Computed values

Q: What does HSE06@PBE give for MgSnO2 in P4mm, No. 99?
A: The computed band gap is 2.3 eV.

Q: What does PBE give for Ga5AlN6 in P31m, No. 157?
A: The computed band gap is 2.1 eV.

Q: What does GFN1-xTB (tight binding) give for GeSi2N4 in Pm (+1.5% biaxial strain in the (100) plane)?
A: The computed band gap is 3.8 eV.

Task: estimate the r²SCAN result for molybdenum monophosphide in P-6m2, No. 187 (+1.6% axial strain in the [11-20] direction).
Answer: computed band gap 0.0 eV
In experiments on unstrained MoP (P-6m2), the band gap is 0 eV (a metal, no gap).

Task: estimate the PBE result for SbIn in Pm-3m, No. 221 (in the RhIn lattice).
Answer: computed band gap 0.0 eV
In experiments on unstrained SbIn (sphalerite, F-43m), the band gap is 0.17 eV (300 K, direct).

Q: What does PBE give for ScIn2GaO6 in R3, No. 146?
A: The computed band gap is 2.5 eV.

Task: estimate the WC result for LaY3N4 in Cmmm (+1% biaxial strain in the (001) plane) (remark: doubtful: the gap is so narrow that the bands may be crossed or inverted).
Answer: computed band gap 0.1 eV

Task: estimate the rev-vdW-DF2 result for trizirconium tetranitride in Fd-3m, No. 227.
Answer: computed band gap 0.5 eV
As measured, Zr3N4 (cubic Th3P4 type, I-43d) has a band gap of 1.6 eV (direct; spectroscopy combined with theory, soft X-ray spectroscopy).